{"formula": "orthorhombic C2 Hf2 In2 Ti1 V3", "sg": "Fmmm", "xc": "SevenNet-0 (machine-learned potential)", "θ_D from elastic constants [K]": 348.2}
{"formula": "triclinic Cl2 Hf1 Se2", "sg": "P-1", "xc": "RS-DDH", "calculated band gap E_g [eV]": 2.75}
{"formula": "cubic Mn1 Ni7", "sg": "Fm-3m", "xc": "TM", "average volume per atom [Å³ per atom]": 10.7}
{"formula": "tetragonal As1 O2 Y2", "sg": "I4/mmm", "xc": "DFT-r2SCAN", "density of states N(E) averaged over approximately E_F ± 0.2 eV [states/eV per atom]": 0.152, "shear modulus (VRH average) [GPa]": 30.26, "Hill Young's modulus E_H [GPa]": 80.93, "c11 [GPa]": 160.7, "c12 [GPa]": 72.28, "c13 [GPa]": 35.43}
{"formula": "orthorhombic Al1 As2 Bi1 In2", "sg": "Imm2", "xc": "DFT-HSE06", "calculated band gap E_g [eV]": 0.00}
{"formula": "tetragonal Cu1 In1 Ni1 Pd1", "sg": "I-4m2", "xc": "rMS-RPBEl", "density of states N(E) averaged over approximately E_F ± 0.2 eV [states/eV per atom]": 0.342, "⟨v_F⟩ [10⁵ m/s]": 7.540}
{"formula": "CdHg2In3Sb3S3", "sg": "Cm", "xc": "DFT-r2SCAN", "lowest zone-center optical phonon frequency (negative if imaginary) [1/cm]": 13.36}
{"formula": "B20 NiSi", "xc": "SCAN+rVV10", "density of states N(E) averaged over approximately E_F ± 0.2 eV [states/eV per atom]": 0.308}
{"formula": "orthorhombic Co2 Mg6 Ni3 Rh1", "sg": "Immm", "case": "+2% isotropic strain within the (001) plane", "xc": "PET-MAD-S 1.6 (machine-learned potential)", "strain energy E_s [meV atom⁻¹]": 6.883, "mean biaxial stress (tension positive) [GPa]": 3.844}
{"formula": "rhombohedral Ag1 In2 La1", "sg": "R3m", "xc": "DFT-HSE06", "calculated band gap E_g [eV]": 0.00}
{"formula": "monoclinic Cd2 Mg2 S3 Te1", "sg": "Cm", "xc": "DFT-HSE06", "transverse sound velocity v_t of the polycrystalline aggregate [km s⁻¹]": 2.148, "θ_D from elastic constants [K]": 241.4}
{"formula": "D019 MoIr3", "xc": "DFT-PBEsol", "average volume per atom [Å³ per atom]": 14.2, "measured": "volume = 14.29 Å³/atom (diffraction)"}